DFT results

Formula & Space group & Case & Theory & Remark & Result & expt. \\
\hline
In7PAsSb5 & P1 & neutral arsenic-on-antimony antisite defect (As_{Sb}) (site 3 of 5), 28-atom cell & DFT (r2SCAN) & - & calculated gap between filled and empty levels 0.000 eV & - \\
InAgGeO4 & I-4 & - & hybrid DFT (HSE06) & - & calculated smallest direct gap 2.517 eV & - \\
Bi3Sr5 & P6_3/mcm & germanium incorporated on the bismuth sublattice (Ge_{Bi}), 1 in 12 & DFT (PBEsol) & - & density of states within about 0.4 eV of the Fermi level 0.318 states/eV per atom & - \\
Al2ZnTe4 & P-42m & indium incorporated on the zinc sublattice (In_{Zn}), 1 in 4 & MS1 & - & net spin moment of the cell 0.925 μB; largest spin moment on one atom 0.209 μB & - \\
WLiNaO4 & R3 & - & PBE0 & - & calculated band gap 7.30 eV & - \\
RuTi2HfO8 & Pmmm & - & DFT (r2SCAN) & not the ground state & density of states within about 0.4 eV of the Fermi level 0.125 states/eV per atom; spin polarisation near the Fermi level -96.50 %; largest spin moment on one atom 1.255 μB & - \\
CuBaSi & P-6m2 & (11-20) facet, 6.2 Å film & TM & - & work function 2.69 eV & - \\
fergusonite YNbO4 & C2/c & In substituting for Nb, 1 in 4 & r²SCAN+rVV10 & - & calculated widest gap near the Fermi level 3.383 eV; calculated gap between filled and empty levels 0.663 eV & undoped YNbO4 (C2/c): band gap = 4.1 eV (powder, absorption edge and luminescence excitation) \\
MoTi3Si4 & Pmmm & - & rMS-RPBEl & - & density of states within about 0.4 eV of the Fermi level 0.585 states/eV per atom & - \\
InLaPo2 & Amm2 & (110) facet, 9.7 Å film & vdW-DF & - & electron affinity 3.34 eV & - \\
Lu2O3 & R-3c & (0001) facet, 9.8 Å film & DFT (r2SCAN) & - & electron affinity 1.03 eV & Lu2O3 (Ia-3): electron affinity = 2 eV \\
SrSn2Te3 & Pmc21 & neutral Te-on-Sn antisite (6-fold site), 24-atom cell & DFT (r2SCAN) & - & mean outward shift of the defect site's first shell of neighbours 0.073 Å; largest shift of a host atom 0.255 Å & - \\
ordered Sb2Se0.5Te2.5 & Imm2 & neutral selenium-on-tellurium antisite defect (Se_{Te}) (site 4 of 5), 30-atom cell & TASK & doubtful: the cells may differ in a second way, such as a distortion that only some of them made, so their differences needn't come from the stated change & density of states within about 0.4 eV of the Fermi level 0.455 states/eV per atom & - \\
V7Ti & R-3m & - & AM05 & - & density of states within about 0.4 eV of the Fermi level 1.701 states/eV per atom & - \\
CoRuTi2Si2 & Pmn2_1 & - & DFT (LDA) & doubtful: it includes the strain energy of another functional's geometry & formation energy -0.84 eV per atom & - \\
BiSnInAu3 & R3 & neutral gold vacancy defect (Vac_{Au}), 24-atom cell, from the pure elements & hybrid DFT (HSE06) & doubtful: it includes the strain energy of another functional's geometry & formation energy 0.25 eV & - \\